## β-Sn, +2% (110) biaxial strain, out-of-plane dimension fixed
r2SCAN results
remark: without LO-TO splitting
ω_max(Γ): 117 cm^-1
measured: unstrained Sn (beta-Sn, body-centred tetragonal, I41/amd): highest zone-centre phonon 125.1 cm⁻¹ (300 K, Raman scattering)

## ordered Mg0.5Zn0.5Y [Fm-3m, #225]
PBEsol results
remark: without LO-TO splitting
ω_max(Γ): 237 cm^-1

## titanite-type CaSi2O5
HISS results
calculated band-gap energy: 8.13 eV

## gamma-CuBr [F-43m], at 2 GPa
AM05 results
atomic volume: 21.2 Å³/atom
measured: CuBr (F-43m) at ambient pressure: volume 23.09 Å³/atom (diffraction)

## SrCaNCl [P63mc, #186]
PBEsol results
static εr: 14.6

## Ag2MnSnS4 [I-42m, #121]
r2SCANh results
magnetic moment: 0.00 μ_B/atom

## Sc2CuAgSn2S6 [Cm], +2% uniaxial strain along [100], other dimensions held
r2SCAN+SOC results
calculated band-gap energy: 1.16 eV

## NbNi5 [Cmmm, #65]
r2SCAN results
atomic volume: 11.5 Å³/atom

## LaAgF4 [P4/mmm, #123]
PET-MAD-S 1.6 (machine-learned potential) results
remark: without LO-TO splitting
ω_max(Γ): 364 cm^-1

## 15R-ZnS [R3m, #160]
LDA results
atomic volume: 18.7 Å³/atom
measured: volume 19.85 Å³/atom (15-layer polytype, diffraction)

## WPt2Cu [P4/mmm]
PBEsol results
electrical resistivity at 300 K: 9.9 μΩ-cm

## Sc2RuCo [P4/mmm, #123]
AM05 results
electronic density of states near the Fermi level (within about 0.2 eV): 0.644 states/eV per atom
Fermi-surface average of vF: 3.923 10⁵ m/s

## WTi5C4Si2 [P3m1, #156]
r2SCAN results
calculated band-gap energy: 0.00 eV

## ordered TaGe0.75Sn0.25 [Pm, #6]
HSE06 results
calculated band-gap energy: 0.00 eV

## Ca5Bi2O2 [P4/mmm, #123]
PBEsol results
mh* (harmonic average over directions): 0.175 m_0
Hill-averaged shear modulus GH: 34.40 GPa
E_VRH: 85.30 GPa
elastic stiffness coefficient c11: 89.54 GPa
elastic stiffness coefficient c12: 53.68 GPa
elastic stiffness coefficient c13: 25.18 GPa

## LiCuAl2S4 [I-4, #82]
PBEsol results
mh* (harmonic average over directions): 1.084 m_0
Hill-averaged shear modulus GH: 28.21 GPa
E_VRH: 74.28 GPa
elastic stiffness coefficient c11: 89.85 GPa
elastic stiffness coefficient c12: 52.40 GPa

## Ba2SiGeSe6 [C2, #5]
r2SCAN results
conduction-band effective mass: 0.47 m_0

## Li3NbO4 [I4/mmm, #139], (110) biaxial strain, ε = +1.5%
B3PW91 results
calculated smallest direct gap: 2.996 eV
strain-induced change in total energy: 2.410 meV per atom
mean in-plane stress (negative in compression): 3.309 GPa

## Sr5SeS3Te [Cm, #8]
PET-MAD-S 1.6 (machine-learned potential) results
ΔHf: -2.37 eV atom⁻¹

## Mn2InB2 [Cmmm, #65]
HISS results
remark: without LO-TO splitting
ω_max(Γ): 922 cm^-1

## Ca3SeC3 [P-6m2, #187]
PBEsol results
K0: 64 GPa

## L1₂-ordered Pd3Ag, (001) biaxial strain, ε = -0.75%
LAK results
electronic density of states near the Fermi level (within about 0.2 eV): 0.965 states/eV per atom

## SrCaMgAsP [Cmc21, #36]
GLLB-SC results
mh* (harmonic average over directions): 0.455 m_0

## Cd2PAt [I-42d, #122]
TASK results
mh* (harmonic average over directions): 0.345 m_0